Simulation summary

Task: estimate the vdW-DF-C09 result for trigonal GaSrGeH (P3m1).
Answer: mean atomic volume 18.9 Å³/atom

Task: estimate the PBEsol result for orthorhombic ordered Sc0.75Al0.25N (Imm2).
Answer: mean atomic volume 12.3 Å³/atom

Q: What does PBE+D3(BJ) give for antifluorite sodium monosulfide (at 1.5 GPa)?
A: The mean atomic volume is 21.3 Å³/atom.
Experimentally, Na2S (Fm-3m) at ambient pressure has a volume of 23.39 Å³/atom (diffraction).

Task: estimate the AM05 result for hexagonal AlTi2N (P6_3/mmc) (-2% biaxial strain parallel to (0001)).
Answer: mean atomic volume 12.5 Å³/atom

Q: What does PW91 give for rhombohedral Zr2Li5 (R-3m)?
A: The mean atomic volume is 19.8 Å³/atom.

Q: What does LDA give for tetragonal ZrCo2Si2 (I4/mmm)?
A: The mean atomic volume is 12.9 Å³/atom.

Task: estimate the GFN1-xTB (tight binding) result for wurtzite InN (P63mc) (-1.6% biaxial strain in the (0001) plane).
Answer: mean atomic volume 17.1 Å³/atom
Experimentally, unstrained InN (P63mc) has a volume of 15.39 Å³/atom (diffraction).

Q: What does LDA give for β-trilithium antimonide (-1.6% biaxial strain parallel to (001))?
A: The mean atomic volume is 16.2 Å³/atom.
Measurements on unstrained Li3Sb (Fm-3m) find a volume of 17.64 Å³/atom (diffraction).

Q: What does r²SCAN give for cubic mercury(II) telluride (F-43m)?
A: The mean atomic volume is 35.6 Å³/atom.
Experimentally, it has a volume of 33.85 Å³/atom (diffraction).

Task: estimate the LDA result for zinc-blende ZnS (F-43m) (at 7.5 GPa).
Answer: mean atomic volume 17.4 Å³/atom
In experiments on ZnS (F-43m) at ambient pressure, the volume is 20.51 Å³/atom (diffraction).

Q: What does PBEsol give for C15 Ni2La (Fd-3m)?
A: The mean atomic volume is 15.8 Å³/atom.
When Ni2La (Fd-3m) is measured, the volume is 16.29 Å³/atom (diffraction).

Q: What does PBEsol give for trigonal Al2LaGe2 (P-3m1)?
A: The mean atomic volume is 22.0 Å³/atom.
Measurements on it find a volume of 22.43 Å³/atom (diffraction).

Q: What does GFN1-xTB (tight binding) give for aluminium arsenide (AlAs)?
A: The mean atomic volume is 21.7 Å³/atom.
In experiments on it, the volume is 22.67 Å³/atom (diffraction).

Q: What does r2SCAN+D3(BJ) give for 2H-SnS2 (P-3m1) (at 0.5 GPa)?
A: The mean atomic volume is 22.5 Å³/atom.

Task: estimate the r²SCAN result for Os (P63/mmc) (-1.6% biaxial strain in the (0001) plane).
Answer: mean atomic volume 13.7 Å³/atom
In the lab, unstrained Os (P63/mmc) shows a volume of 13.99 Å³/atom (diffraction).

Q: What does PET-OMat-S (machine-learned potential) give for cubic elemental sodium (Na) (Im-3m) (at 2 GPa)?
A: The mean atomic volume is 30.8 Å³/atom.
As measured, Na (Im-3m) at ambient pressure has a volume of 37.71 Å³/atom (5 K, diffraction).

Task: estimate the PBEsol result for hexagonal WSiC2 (P6_3mc).
Answer: mean atomic volume 11.6 Å³/atom

Task: estimate the PBEsol result for orthorhombic hafnium disilicide (HfSi2) (Fddd).
Answer: mean atomic volume 15.7 Å³/atom
Experimentally, HfSi2 (Cmcm) has a volume of 16.23 Å³/atom (diffraction).

Q: What does r²SCAN give for cubic dimagnesium silicide (Mg2Si) (Fm-3m) (uniaxial strain ∥ [111]: -2.4%)?
A: The mean atomic volume is 20.8 Å³/atom.
When unstrained Mg2Si (Fm-3m) is measured, the volume is 21.22 Å³/atom (diffraction).

Q: What does PET-MAD-S 1.6 (machine-learned potential) give for InGa3N4 (I-42m)?
A: The mean atomic volume is 12.3 Å³/atom.

Q: What does r²SCAN give for hexagonal close-packed titanium?
A: The mean atomic volume is 17.3 Å³/atom.
Experimentally, it has a volume of 17.66 Å³/atom (diffraction).

Task: estimate the PET-OMAD-S (machine-learned potential) result for orthorhombic AlB2P3 (Imm2).
Answer: mean atomic volume 14.1 Å³/atom

Task: estimate the MACE-MPA-0 (machine-learned potential) result for Ag2Cd (R-3m).
Answer: mean atomic volume 19.1 Å³/atom

Task: estimate the LDA result for trigonal CuGaS2 (P3m1).
Answer: mean atomic volume 16.3 Å³/atom
Experiment gives CuGaS2 (I-42d) a volume of 18.72 Å³/atom (diffraction).

Q: What does LDA give for trigonal ordered Mg0.5Zn0.5O (P3m1)?
A: The mean atomic volume is 11.6 Å³/atom.

Q: What does PET-OMat-S (machine-learned potential) give for tetragonal TaZrC2 (P4/mmm) (1/1 superlattice)?
A: The mean atomic volume is 12.0 Å³/atom.

Q: What does LDA give for β-plumbous fluoride?
A: The mean atomic volume is 16.4 Å³/atom.
Experiment gives it a volume of 17.38 Å³/atom (diffraction).

Q: What does r²SCAN give for antifluorite Rb2Te (Fm-3m)?
A: The mean atomic volume is 52.1 Å³/atom.

Task: estimate the PBEsol result for cubic ordered Zn0.75Hg0.25S (P-43m).
Answer: mean atomic volume 20.6 Å³/atom

Task: estimate the PET-OMAD-S (machine-learned potential) result for tetragonal WTiTaC3 (I4mm).
Answer: mean atomic volume 10.4 Å³/atom

Task: estimate the PBE result for orthorhombic magnesium selenide (MgSe) (Cmc2_1).
Answer: mean atomic volume 26.9 Å³/atom

Task: estimate the PBEsol result for trigonal AlGaBAs3 (P3m1) (+3% biaxial strain parallel to (11-20)).
Answer: mean atomic volume 20.6 Å³/atom